First-principles data

HfB2O5 (space group P21/c) was studied in r²SCAN, where its bulk modulus K equals 240 GPa. Experimentally, it has a bulk modulus of 223 GPa (single crystal, synchrotron single-crystal X-ray diffraction in a diamond anvil cell).